Ga2ScN3 [P63mc], Cd substituting for Ga (site 1 of 2), 25% Cd by GGA-PBE => unit cell dimension a 3.351 Å, cell length c 16.62 Å, average nearest-neighbor distance at the 4-coordinate dopant site 2.222 Å, per-atom volume change ΔV/V$_0$ 5.921 %
(100)-oriented Ga$_3$In$_2$Sb$_5$ surface [Imm2], 4.4 Å film by r²SCAN => surface energy γ 0.42 J/m^2
B$_8$CrW [C2/m] by GGA-PBEsol => density of electronic states g(E) within roughly 0.4 eV on either side of the Fermi level 0.132 states/eV per atom
CoH$_6$Sr$_2$ [Fm$\bar{3}$m] by GGA-PBEsol => density of electronic states g(E) within roughly 0.4 eV on either side of the Fermi level 0.189 states/eV per atom
(110)-oriented half-Heusler BiNiY surface, 13.5 Å film by GGA-PBEsol => avg. NN distance r$_{NN}$ 2.693 Å, geometric slab thickness excluding atomic radii 11.63 Å, shortest interatomic distance 2.548 Å
BaF$_4$Sr [Pmn2$_1$], neutral strontium vacancy defect, 24-atom cell, from the pure elements by SevenNet-l3i5 (machine-learned potential) => defect formation energy 12.37 eV
CCo$_2$Se [Pmn2$_1$] by PW91 (remark: doubtful: it includes the strain energy of another functional's geometry) => E$_{form}$ 0.12 eV atom⁻¹
InGaNAs [R3m], (11-20) surface, 5.4 Å film by r²SCAN => avg. NN distance r$_{NN}$ 2.143 Å, geometric slab thickness excluding atomic radii 4.788 Å, shortest interatomic distance 1.905 Å
Si2GeN4 [P21/m], (010) surface, 4.4 Å film by GGA-PBEsol => conduction band minimum below the vacuum level 5.25 eV
SnGeS2Se2 [Pm], sheet, 2 layers by PBE0@PBE => calculated E$_g$ 1.50 eV
S$_4$Se$_2$Sn$_3$ [Cm], 2D sheet, 1 layer by PET-OMAD-S+D3(BJ) (machine-learned potential) => cleavage energy 0.53 J/m^2
(11$\bar{2}$0)-oriented MgO$_2$Zn surface [P3m1], 4.9 Å film by HSE06@PBE => calculated E$_g$ 3.98 eV; vs observed: MgO2Zn (alloy, P63mc): band gap 4.5 eV (film)
S$_5$Se$_3$Sn$_4$ [R3m] by GGA-PBE => electron effective mass m* 0.37 m_0
alpha-beryllium dichloride by r²SCAN+D3(BJ) => unit cell dimension a 5.144 Å, lattice constant b 9.684 Å, cell length c 5.201 Å; vs observed: a = 5.285, b = 9.807, c = 5.227 Å (diffraction, on the paper's own axes)
Ba$_2$Hf$_3$O$_9$Sr [Cmmm], fluorine replacing oxygen (site 4 of 4), 1 in 18 by GGA-PBE => substitutional energy 1.21 eV
(001)-oriented FeB-type NiY surface [Pnma], 13.5 Å film by GGA-PBEsol => calculated E$_g$ 0.00 eV